rock-salt YN (Fm-3m)
functional: PBE
volume: 15 Å³/atom
lab value: volume = 14.50 Å³/atom (diffraction)

zinc-blende cadmium selenide
functional: vdW-DF2
volume: 32 Å³/atom
lab value: CdSe (P63mc): volume = 28.05 Å³/atom (diffraction)

rock-salt lanthanum antimonide
functional: PBE+D3(BJ)
volume: 34 Å³/atom
lab value: volume = 34.35 Å³/atom (diffraction)

1T-SnSSe, ε_biax = +2% in the (0001) plane
functional: GW (G₀W₀@PBE)
calculated smallest direct gap: 1.240 eV